DFT results

| compound | symmetry | system | theory | remark | highest-frequency Γ mode without LO–TO splitting [cm⁻¹] | measured |
|---|---|---|---|---|---|---|
| Al2GeSiO7 | Cm | - | MACE-MPA-0 (machine-learned potential) | without LO-TO splitting | 1081 | - |
| Ni3Au2Cd3 | Pmmm | +1.6% biaxial strain in the (001) plane, other dimensions held | PBE | without LO-TO splitting | 175 | - |
| omega-elemental tantalum | - | - | PET-MAD-S 1.6 (machine-learned potential) | without LO-TO splitting | 146 | - |
| Na4CuTl3 | P-4m2 | - | PET-OMAD-S (machine-learned potential) | without LO-TO splitting | 200 | - |
| Ca2BiTaO6 | P4/mmm | - | MACE-MPA-0 (machine-learned potential) | without LO-TO splitting | 789 | - |
| Hg5S4Se | I-4m2 | - | Stillinger-Weber (force field) | without LO-TO splitting | 347 | - |
| PbCdTe2 | P3m1 | - | PBEsol | without LO-TO splitting | 143 | - |
| InNa3Se2 | Pmmm | - | MACE-MPA-0 (machine-learned potential) | without LO-TO splitting | 260 | - |
| In2GaSb3 | I-4m2 | - | PET-OMat-S (machine-learned potential) | without LO-TO splitting | 190 | - |
| B1 indium mononitride | - | - | PBE | without LO-TO splitting | 248 | InN (F-43m): highest zone-centre phonon = 457 cm⁻¹ (film, Raman scattering) |
| WMoS2Se2 | P3m1 | +2.4% biaxial strain in the (0001) plane | PBE+D3(BJ) | without LO-TO splitting | 428 | - |
| Al4Se3S | P3m1 | - | PET-OMAD-S+D3(BJ) (machine-learned potential) | without LO-TO splitting | 473 | - |
| TiPdS4 | P2/m | - | rVV10 | without LO-TO splitting | 318 | - |
| Al5P2As3 | Imm2 | - | PET-MAD-S 1.6 (machine-learned potential) | without LO-TO splitting | 434 | - |
| hexagonal close-packed titanium | - | - | revPBE | without LO-TO splitting | 172 | - |
| hcp iridium | - | at 20 GPa | GFN1-xTB (tight binding) | without LO-TO splitting | 143 | - |
| WMoS3Te | P3m1 | - | PBE+D3(BJ) | without LO-TO splitting | 429 | - |
| BaPd2Sb2 | P4/mmm | - | r²SCAN | without LO-TO splitting | 184 | - |
| CuZn3O4 | C2/m | - | SevenNet-l3i5 (machine-learned potential) | without LO-TO splitting | 506 | - |
| Cd2AsCl | P3m1 | +1% uniaxial strain along [0001] | PBEsol | without LO-TO splitting | 215 | - |
| Ta2MoZn | Fm-3m | - | LDA | without LO-TO splitting | 207 | - |
| Pd3RuGe2Si2 | Pm | - | MACE-MPA-0 (machine-learned potential) | without LO-TO splitting | 316 | - |
| ScLiF4 | R-3m | - | PET-MAD-S 1.6+D3(BJ) (machine-learned potential) | without LO-TO splitting | 508 | - |
| WSSe | - | sheet | PET-OMat-S (machine-learned potential) | without LO-TO splitting | 411 | - |